Computed values

Calculations on hexagonal diamond silicon (space group P63/mmc) (+0.8% [0001] uniaxial strain) with r2SCAN yield a cell parameter a of 3.825 Å, a cell parameter along the c axis of 6.387 Å, a ρ of 2.305 g/cm^3, an average nearest-neighbor distance of 2.353 Å, a shortest Si nearest-neighbour distance of 2.353 Å and a maximum first-shell bond length around silicon of 2.381 Å. As measured, unstrained Si (α) has a density of 2.33 g/cm³ (298 K). As measured, unstrained Si (δ, hP4, P63/mmc) has a = 3.8, c = 6.28 Å (metastable, decompressed from β-Si).

With PBEsol, we obtain for ZrPdNi2Si4 (space group Pm) (under biaxial strain of +3% in the (001) plane) a cell parameter a of 5.603 Å, a lattice parameter b of 3.729 Å, a cell parameter along the c axis of 10.90 Å, a ρ of 6.286 g/cm^3, an average nearest-neighbor distance of 2.378 Å and a shortest Zr nearest-neighbour distance of 2.712 Å.

Calculations on CrFe4B2Si (space group I4/mcm) (5 GPa) with PBEsol yield a cell parameter a of 5.491 Å, a cell parameter along the c axis of 9.918 Å, a ρ of 7.221 g/cm^3, an average nearest-neighbor distance of 2.083 Å, a shortest Fe nearest-neighbour distance of 2.091 Å and a maximum first-shell bond length around iron of 2.130 Å.

Calculations on WTiV2O8 (space group P2/m) (-3% [001] uniaxial strain) with PBE yield a cell parameter a of 4.774 Å, a lattice parameter b of 2.917 Å, a cell parameter along the c axis of 9.101 Å, a ρ of 6.048 g/cm^3, an average nearest-neighbor distance of 1.936 Å and a shortest W nearest-neighbour distance of 1.924 Å.

With r2SCAN, we obtain for InGaNAs (space group P3m1) (under biaxial strain of +0.5% in the (11-20) plane) a cell parameter a of 3.777 Å, a cell parameter along the c axis of 6.211 Å, a ρ of 5.943 g/cm^3, an average nearest-neighbor distance of 2.141 Å, a shortest As nearest-neighbour distance of 2.385 Å and a maximum first-shell bond length around arsenic of 2.654 Å.

With r²SCAN+D3(BJ), we obtain for ordered W0.25Mo0.75S0.25Te1.75 (space group Pm) a cell parameter a of 6.190 Å, a lattice parameter b of 3.456 Å, a cell parameter along the c axis of 13.94 Å, a ρ of 7.784 g/cm^3, an average nearest-neighbor distance of 2.680 Å and an interaxial angle β in the conventional cell of 91.61 °.

Calculations on ZrSnTe4 (space group P-3m1) (under biaxial strain of +0.5% in the (0001) plane) with r²SCAN+D3(BJ) yield a cell parameter a of 4.072 Å, a cell parameter along the c axis of 13.38 Å, a ρ of 6.227 g/cm^3, an average nearest-neighbor distance of 2.927 Å, a shortest Sn nearest-neighbour distance of 2.935 Å and a maximum first-shell bond length around tin of 2.935 Å.

With PBEsol, we obtain for dicobalt germanide (space group Pnma) (under biaxial strain of +1% in the (010) plane) a cell parameter a of 5.010 Å, a lattice parameter b of 3.744 Å, a cell parameter along the c axis of 7.220 Å, a ρ of 9.343 g/cm^3, an average nearest-neighbor distance of 2.348 Å and a shortest Co nearest-neighbour distance of 2.331 Å. In the lab, Co2Ge (orthorhombic Co2Si-type, Pnma) shows a = 5.02, b = 3.82, c = 7.26 Å (XRD, on the paper's own axes). In the lab, unstrained Co2Ge (hexagonal, P63/mmc) shows a density of 8.91 g/cm³ (theoretical).

Calculations on ordered BaZr0.5Ti0.5O3 (space group P4mm) (under biaxial strain of -1.5% in the (110) plane) with PBE yield a cell parameter a of 4.141 Å, a cell parameter along the c axis of 8.121 Å, a ρ of 6.081 g/cm^3, an average nearest-neighbor distance of 2.185 Å, a shortest Zr nearest-neighbour distance of 2.070 Å and a maximum first-shell bond length around zirconium of 2.126 Å.

With r2SCAN, we obtain for sodium zinc orthosilicate (space group Pc) (under biaxial strain of -2.4% in the (001) plane) a cell parameter a of 5.104 Å, a lattice parameter b of 5.316 Å, a cell parameter along the c axis of 8.826 Å, a ρ of 3.458 g/cm^3, an average nearest-neighbor distance of 1.831 Å and a shortest Si nearest-neighbour distance of 1.634 Å. When Na2ZnSiO4 (Pc) is measured, a = 5.24 Å (diffraction, on the paper's own axes). When unstrained Na2ZnSiO4 (Pc) is measured, the density is 3.4 g/cm³ (single crystal).

With PBEsol, we obtain for skutterudite nickel triphosphide a cell parameter a of 7.738 Å, a ρ of 4.348 g/cm^3 and an average nearest-neighbor distance of 2.240 Å. In the lab, NiP3 (Im-3) shows a = 7.821 Å (NiP3 type, annealed at 200 C, traces of NiP2, XRD) and a density of 4.16 g/cm³ (pycnometry).

With PBE, we obtain for TaNb2N3 (space group I4/mmm) a cell parameter a of 3.126 Å, a cell parameter along the c axis of 13.28 Å, a ρ of 10.46 g/cm^3 and an average nearest-neighbor distance of 2.177 Å.

With PBE, we obtain for a sheet of antimony trisulfide a cell parameter a of 3.816 Å, a lattice parameter b of 14.68 Å, an average nearest-neighbor distance of 2.498 Å, a geometric thickness (center to center of the outermost atoms) of 6.746 Å, a shortest Sb nearest-neighbour distance of 2.469 Å and a maximum first-shell bond length around antimony of 2.859 Å.

With PBE, we obtain for TiV2WN4 (space group Pmm2) (under biaxial strain of -1.6% in the (001) plane) a cell parameter a of 2.773 Å, a lattice parameter b of 5.369 Å, a cell parameter along the c axis of 4.905 Å, a ρ of 8.860 g/cm^3, an average nearest-neighbor distance of 2.088 Å and a shortest W nearest-neighbour distance of 2.089 Å.

Calculations on Cs2LiBiBr6 (space group Fm-3m) (-1% [111] uniaxial strain) with PBEsol yield a cell parameter a of 11.04 Å, a ρ of 4.745 g/cm^3, an average nearest-neighbor distance of 2.942 Å, a shortest Cs nearest-neighbour distance of 3.883 Å, a maximum first-shell bond length around cesium of 3.921 Å and an average strain perpendicular to the loading direction of 0.292 %.

With PBEsol, we obtain for cubic SrNbO3 a cell parameter a of 4.013 Å, a ρ of 5.873 g/cm^3, an average nearest-neighbor distance of 2.173 Å, a shortest Nb nearest-neighbour distance of 2.006 Å and a maximum first-shell bond length around niobium of 2.006 Å. Experiment gives it a = 4.02 Å (cubic perovskite).

Calculations on LiAg2Al (space group P4/mmm) with PBE yield a cell parameter a of 3.214 Å, a cell parameter along the c axis of 6.198 Å, a ρ of 6.476 g/cm^3, an average nearest-neighbor distance of 2.746 Å, a shortest Li nearest-neighbour distance of 2.742 Å and a maximum first-shell bond length around lithium of 2.742 Å.

Calculations on ordered CeCl1.5Br1.5 (space group Pm) (-1.2% [010] uniaxial strain) with PBE yield a cell parameter a of 7.736 Å, a lattice parameter b of 4.260 Å, a cell parameter along the c axis of 8.036 Å, a ρ of 4.462 g/cm^3, an average nearest-neighbor distance of 2.949 Å and a shortest Cl nearest-neighbour distance of 2.880 Å.

Calculations on Sr4Mn5As5 (space group Amm2) with PBE yield a cell parameter a of 8.542 Å, a lattice parameter b of 4.244 Å and a cell parameter along the c axis of 35.73 Å.

Calculations on ordered W0.75Mo0.25Se1.25Te0.75 (space group P3m1) (under biaxial strain of -1% in the (0001) plane) with rev-vdW-DF2 yield a cell parameter a of 3.359 Å, a cell parameter along the c axis of 27.09 Å, a ρ of 8.938 g/cm^3, an average nearest-neighbor distance of 2.607 Å, a shortest Te nearest-neighbour distance of 2.718 Å and a maximum first-shell bond length around tellurium of 2.726 Å.

With PBE+U, we obtain for Sr2Sc2FeO6 (space group P1) a cell parameter a of 5.566 Å, a lattice parameter b of 5.581 Å and a cell parameter along the c axis of 10.54 Å.

With PBEsol, we obtain for ordered Sn0.1Si0.4Ge0.5 (space group I-4m2) (+0.5% [110] uniaxial strain) a cell parameter a of 4.001 Å, a cell parameter along the c axis of 28.22 Å, a ρ of 4.368 g/cm^3, an average nearest-neighbor distance of 2.431 Å, a shortest Sn nearest-neighbour distance of 2.583 Å and a maximum first-shell bond length around tin of 2.583 Å.

With PBE, we obtain for NaSbSSe (space group R3m) a cell parameter a of 4.065 Å, a cell parameter along the c axis of 20.83 Å, a ρ of 4.274 g/cm^3 and an average nearest-neighbor distance of 2.856 Å.

Calculations on NaFeSn2O6 (space group C2/c) (ferromagnetic order) with r2SCAN yield a cell parameter a of 11.51 Å, a lattice parameter b of 8.980 Å, a cell parameter along the c axis of 5.778 Å, a ρ of 4.946 g/cm^3, an average nearest-neighbor distance of 2.019 Å and an interaxial angle β in the conventional cell of 112.1 °.